Simulation summary

Formula	Space group	Case	Functional	Result	lab value
WB3	P-3m1	(10-10) surface	r2SCAN meta-GGA	work function 4.96 eV	-
cubic RuTh	Pm-3m	-	DFT (PBE)	density 12.34 g/cm³; energy above competing phases 198 meV/atom; cohesive energy 6.83 eV/atom; states at Fermi level 0.83 per eV per atom	-
Ir2TlP2	I4/mmm	(001) surface	r2SCAN+rVV10	work function 3.31 eV	-
cubic Ir2SnTi	Fm-3m	-	r2SCAN meta-GGA	magnetic moment 0.50 μB/atom	-
Ta8Nb2Hg4C5	P-3m1	-	r2SCAN meta-GGA	density 13.73 g/cm³; energy above competing phases 24 meV/atom; cohesive energy 6.64 eV/atom; states at Fermi level 0.29 per eV per atom	-
tetragonal F2Sr2Te	I4/mmm	Vac_F center	the study of a defect in HSE06 (on r2SCAN+rVV10's structures)	defect's donor level by HSE06, below the conduction-band bottom 1.59 eV; defect's acceptor level by HSE06, above the valence-band top 2.93 eV; defect's deepest level by HSE06, from the nearer band edge 1.58 eV	-
tetragonal MoSi3W	P4/nmm	H_i center	r2SCAN meta-GGA	binding energy of one added H atom -0.69 eV; volume that one added H atom takes up 3.1 Å³; change of the cell's net moment with one H atom added 0.00 μB	-
double perovskite MgO6Pb2Te	R-3	-	r2SCAN+rVV10	magnetic moment 0.00 μB/atom	-
Sr3(BO3)2	R-3c	ion: H, by: interstitial, directions: 3	r2SCAN (on a learned potential's structures, which DFT didn't relax again where its forces were small, with any size correction from that potential's own relaxations)	migration barrier for interstitial H in all three directions 0.53 eV	-
orthorhombic Br2Cs2I2Yb	Cmmm	-	r2SCAN+rVV10	calculated least direct gap 0.30 eV	-
orthorhombic F3InSn	Pnma	-	optB86b-vdW	density 5.59 g/cm³	-
delafossite AgLuO2	R-3m	-	r2SCAN meta-GGA	formation energy -2.47 eV/atom	-
orthorhombic Se2Th	Pnma	-	r2SCAN+rVV10	volume 25.4 Å³/atom	volume = 25.41 Å³/atom (diffraction)
KAs4O6I	P6/mmm	(0001) surface	HSE06, with the vacuum from r2SCAN+rVV10	ionisation energy by HSE06 at the most stable face 6.52 eV; electron affinity by HSE06 2.88 eV	-
orthorhombic GeLaNiSi	Cmcm	-	DFT-LDA	formation energy -0.89 eV/atom	-
tetragonal CuFSSr	P4/nmm	-	a learned potential, on slabs that it relaxed and DFT didn't	mean surface energy of the equilibrium shape, from slabs that a learned potential relaxed and DFT didn't 0.68 J/m²; share of the equilibrium shape on its main form of face, from slabs that a learned potential relaxed and DFT didn't 83 %; flatness of the equilibrium shape, from slabs that a learned potential relaxed and DFT didn't 1.17; elongation of the equilibrium shape, from slabs that a learned potential relaxed and DFT didn't 1; sphericity of the equilibrium shape, from slabs that a learned potential relaxed and DFT didn't 0.89	-